{"formula": "La27RuIr17", "sg": "P1", "xc": "r²SCAN", "remark": "the magnetic order is undecided", "max. atomic moment [μB]": 0.02, "magnetisation μ_0M [T]": 0.01, "absolute value of the spin polarization at E_F [%]": 20}
{"formula": "orthorhombic V2Mn3Ga", "sg": "Cmmm", "xc": "r²SCAN", "max. atomic moment [μB]": 3.19, "magnetisation μ_0M [T]": 0.60, "absolute value of the spin polarization at E_F [%]": 34}
{"formula": "perovskite YRuO3", "xc": "HSE06", "max. atomic moment [μB]": 0.62, "magnetisation μ_0M [T]": 0.00, "energy of the lowest non-ferromagnetic order relative to the ferromagnetic state [meV per magnetic atom]": -18, "experiment": "ordered moment = 0.33 μB (for Ru, 1.7 K, neutron powder diffraction)"}
{"formula": "monoclinic FeTaSe3", "sg": "P21/m", "xc": "r²SCAN+rVV10", "max. atomic moment [μB]": 2.71, "magnetisation μ_0M [T]": 0.00, "absolute value of the spin polarization at E_F [%]": 0.00, "energy of the lowest non-ferromagnetic order relative to the ferromagnetic state [meV per magnetic atom]": -139}